hexagonal ZrICl (No. 187)
functional: vdW-DF-cx
volume: 25.6 Å³ per atom

K2BeSnSb2 (P-6m2)
functional: DFT (r2SCAN)
volume: 32.0 Å³ per atom

monoclinic Ga₂ICl₇ (No. 5)
functional: r2SCAN+D4
volume: 31.7 Å³ per atom

cubic sodium metaniobate (No. 227)
functional: DFT (r2SCAN)
volume: 14.1 Å³ per atom
experimental value: NaNbO3 (Pbcm): volume = 11.88 Å³/atom (diffraction)

NaCaSb (F-43m)
functional: DFT (r2SCAN)
volume: 33.2 Å³ per atom

K4Li3Be3(BF4)F12 (P1)
functional: DFT (PBEsol)
volume: 15.3 Å³ per atom

monoclinic GeSi₂N₄ (No. 11)
functional: hybrid DFT (HSE06)
volume: 11.0 Å³ per atom

tetragonal LiCeNS (No. 129)
functional: r2SCAN+rVV10
volume: 16.3 Å³ per atom